Simulation summary

- AsTaF₈ [Cmmm, #65]: PBE+D3(BJ) lattice parameter a 5.975 Å, b lattice parameter 7.460 Å, lattice constant c 6.821 Å, theoretical density 4.455 g/cc, ⟨dNN⟩ 1.905 Å
- trigonal Se [P3121]: SevenNet-l3i5 (machine-learned potential) (remark: doubtful: it relaxed to a cell whose proportions differ from the given one's by over 8%) single-crystal elastic constant C44 1.60 GPa, ν_VRH 0.294, polycrystalline P-wave velocity 1.308 km/s, speed of sound (shear waves, polycrystal) 0.707 km/s, ΘD (elastic) 71.94 K; vs experimental value: C44 14.9 GPa (hexagonal, single crystal, 300 K), Poisson's ratio 0.27 (trigonal, isotropic value calculated from elastic data), longitudinal speed of sound 3.35 km/s (293 K), Debye temperature 153 K; Se (amorphous): transverse speed of sound 0.96 km/s (290 K)
- SnSi₄Ge₅ [Cm, #8], +2.4% uniaxial strain along [001], other dimensions held: PBE+rVV10L (remark: doubtful: the gap is so narrow that the bands may be inverted) mh* (harmonic average over directions) 0.094 m_e
- Hf2ZrMoN4 [P3m1], at 7.5 GPa: MACE-MPA-0 (machine-learned potential) average volume per atom 11 Å³/atom
- Al₂PAs [R3m, #160], +1% biaxial strain in the (0001) plane, other dimensions held: DFT-r2SCAN E_strain 2.725 meV atom⁻¹, average in-plane normal stress (+ tensile, − compressive) 2.011 GPa
- laurite (ruthenium(IV) sulfide), started as P1: r²SCAN+D3(BJ) average volume per atom 15 Å³/atom; vs experimental value: volume 14.72 Å³/atom (diffraction)
- TiAl₂SrO₆ [P4/mmm, #123]: MACE-MPA-0 (machine-learned potential) average volume per atom 10 Å³/atom
- SnSeTe [P6₃mc, #186], at 0.5 GPa: PBE+D3(BJ) average volume per atom 27 Å³/atom